Simulation summary

When PbBi₂Po₄ (R-3m, rhombohedral) is calculated with r2SCAN+rVV10, the atomic volume is 36.5 Å^3/atom.
We ran r2SCAN meta-GGA on LiAuGa₂ (Fm-3m, cubic) and found that its atomic volume is 15.7 Å^3/atom.
When CeNi₄Ga (Cmmm, orthorhombic) is calculated with DFT (PBEsol), the atomic volume is 13.7 Å^3/atom.
We ran DFT (PBEsol) on LaBi₃O₄S₂ (Pm, monoclinic) and found that its atomic volume is 17.9 Å^3/atom.
When Sc(SCN)Cl₂ (Pmc2₁, orthorhombic) is calculated with r2SCAN+rVV10, the atomic volume is 21.4 Å^3/atom.
We ran r2SCAN meta-GGA on ZrNiPt₂ (Cmcm, orthorhombic) and found that its atomic volume is 15.2 Å^3/atom.
We ran DFT (PBEsol) on Tm₄RuHg₂Tl (P4/mmm, tetragonal) and found that its atomic volume is 22.4 Å^3/atom.
We ran r2SCAN meta-GGA on InGeP (P3m1, trigonal) and found that its atomic volume is 24.9 Å^3/atom.
We ran r2SCAN+rVV10 on CsGeH3 (Cm) and found that its atomic volume is 22.2 Å^3/atom.
When Y₂CI₂ (R-3m, rhombohedral) is calculated with r2SCAN+rVV10, the atomic volume is 26.9 Å^3/atom.
When MnPt₄ (I4/m, tetragonal) is calculated with r2SCAN meta-GGA, the atomic volume is 15.1 Å^3/atom.
We ran r2SCAN meta-GGA on Mg4Pt3 (P4/mmm) and found that its atomic volume is 17.4 Å^3/atom.
When La₂EuAl₂O₇ (I4/mmm, tetragonal) is calculated with r2SCAN meta-GGA, the atomic volume is 12.0 Å^3/atom.
When BaIn₃Sn (I4mm, tetragonal) is calculated with r2SCAN meta-GGA, the atomic volume is 31.2 Å^3/atom.
When GaTeI (P-3m1) is calculated with r2SCAN+D4, the atomic volume is 35.3 Å^3/atom.
When MoRh₂B₂ (P3₁, trigonal) is calculated with r2SCAN meta-GGA, the atomic volume is 10.9 Å^3/atom.
We ran r2SCAN meta-GGA on Pb₃UO₆ (Pnma, orthorhombic) and found that its atomic volume is 17.6 Å^3/atom. When it is measured, the volume is 17.39 Å³/atom (diffraction).
When gallium selenide (C2/m, monoclinic) is calculated with r2SCAN+rVV10, the atomic volume is 26.1 Å^3/atom. As measured, GaSe (P63/mmc) has a volume of 24.13 Å³/atom (diffraction).
We ran r2SCAN+rVV10 on KInS₂ (C2/c, monoclinic) and found that its atomic volume is 27.7 Å^3/atom. Experimentally, it has a volume of 27.91 Å³/atom (diffraction).
We ran r2SCAN meta-GGA on Ba₄ZrO₆ (R-3c, rhombohedral) and found that its atomic volume is 18.4 Å^3/atom.
We ran r2SCAN meta-GGA on KBa₃Ge₄ (Pmm2, orthorhombic) and found that its atomic volume is 32.8 Å^3/atom.
When metaarsenous acid (Pna2₁, orthorhombic) is calculated with r2SCAN+D4, the atomic volume is 12.6 Å^3/atom.
When ThSe2 (Pnma) is calculated with r2SCAN+rVV10, the atomic volume is 25.4 Å^3/atom. When it is measured, the volume is 25.41 Å³/atom (diffraction).
We ran r2SCAN meta-GGA on NaWB3O8 (P1) and found that its atomic volume is 12.8 Å^3/atom.
We ran r2SCAN+rVV10 on NaLiRa₂F₆ (P4/mmm, tetragonal) and found that its atomic volume is 14.2 Å^3/atom.
We ran r2SCAN meta-GGA on potassium azide (C2/m, monoclinic) and found that its atomic volume is 16.7 Å^3/atom. Measurements on KN3 (I4/mcm) find a volume of 16.62 Å³/atom (diffraction).
When paraelectric lithium niobate is calculated with r2SCAN meta-GGA, the atomic volume is 10.6 Å^3/atom. When LiNbO3 (R-3c) is measured, the volume is 10.29 Å³/atom (diffraction).
When K₃BiS₃ (P2₁3, cubic) is calculated with DFT (PBEsol), the atomic volume is 29.3 Å^3/atom. Experimentally, it has a volume of 30.13 Å³/atom (298 K, diffraction).
We ran HSE06+D3 on LiBaBi (Pnma, orthorhombic) and found that its atomic volume is 29.7 Å^3/atom.
When NaTlTe (P4/nmm) is calculated with r2SCAN+rVV10, the atomic volume is 31.7 Å^3/atom.
When NaBa₄B₃N₆ (Im-3m, cubic) is calculated with r2SCAN meta-GGA, the atomic volume is 17.7 Å^3/atom. In experiments on it, the volume is 17.72 Å³/atom (diffraction).
We ran r2SCAN+rVV10 on Li₄Si₇O₁₆ (Fmm2, orthorhombic) and found that its atomic volume is 13.7 Å^3/atom.